Compound	Symmetry	System	Functional	Remark	Volume [Å³ per atom]	experimental value
InSnIBr2	C2/m	-	r²SCAN	-	39.1	-
ZrW	Fd-3m	-	HSE	-	18.4	-
Ta3W2Mo	P2/m	-	PET-OMat-S (machine-learned potential)	-	17.0	-
Ba2OsBiO6	R-3	-	AM05	not the ground state	15.3	-
InGa3P3As	Amm2	-	r²SCAN	-	22.2	-
LaBiGa2O6	Imm2	-	optB88-vdW	-	12.3	-
MnFePt2Ni8	C2/m	-	r²SCAN	-	11.8	-
Cd4HgS4Te	Imm2	biaxially strained by +2% in the (001) plane	GGA-PBEsol	-	26.8	-
AlSb	P63/mmc	-	TM	-	22.6	AlSb (F-43m): volume = 28.86 Å³/atom (diffraction)
KNa2Sc3Se6	Cm	-	GGA-PBEsol	-	23.8	-
CuIn3Sb2Te2	P-4m2	-	rev-vdW-DF2	-	34.0	-
MgCdPd3Si	R3m	-1.6% uniaxial deformation along [1-100]	HSE	-	16.1	-
Cd5HgSSe5	R3	-	Stillinger-Weber (force field)	-	27.3	-
PtSiP2	P-4m2	-	LDA	-	17.8	-
Ti5WAu2	P-4m2	-	r2SCAN+D3(BJ)-ATM	-	16.1	-
CsScS2	P-3m1	-	rev-vdW-DF2	-	25.6	-
K2V2Br5Cl	Amm2	-	HSE	not the ground state	30.4	-
ScSn3C3N	Pm	-	LDA	-	15.0	-
RuO4	I-42m	at a pressure of 3 GPa	vdW-DF3-opt2	-	13.3	-
BaGe2	R-3m	-	r²SCAN	-	29.5	BaGe2 (I41/amd): volume = 27.76 Å³/atom (diffraction)
Fe3AlNi2	P3m1	-	PET-OMat-S (machine-learned potential)	-	11.1	-
AgSn2	R-3m	-	MACE-MPA-0 (machine-learned potential)	doubtful: it relaxed to a cell whose proportions differ from the given one's by over 8%	26.5	-
Mg2SnGeP4	I-4	-	PET-MAD-S 1.6 (machine-learned potential)	-	23.7	-
MnNiO2	Cmmm	-	SevenNet-0 (machine-learned potential)	-	10.5	-
Au4Zn3	I4/mmm	-	PET-OMat-S (machine-learned potential)	-	16.8	-
IrB	Cmcm	-	r2SCAN-L	-	10.5	-
Zn2PbO4	Cmmm	-	GGA-PBEsol	-	12.6	-
alpha-Al4SiC4	-	-	LDA	-	10.8	volume = 11.20 Å³/atom (298 K, diffraction)
Hf2PSe2	R-3m	-	r2SCAN+D3(BJ)-ATM	-	22.0	-
Ca2CdNSb	P4/mmm	-	PET-MAD-S 1.6 (machine-learned potential)	-	21.5	-
BaSrTe2	P4/mmm	-	r²SCAN	-	41.1	-
Mo6GaGe	Pm-3	-	LDA	-	14.5	-